Calculations on a (0 0 1)-oriented surface of rock salt PbTe (16.4 Å film) with DFT (PBEsol) yield an electron affinity χ of 3.66 eV. Experiment gives PbTe (Fm-3m) an electron affinity of 4.6 eV (photoemission).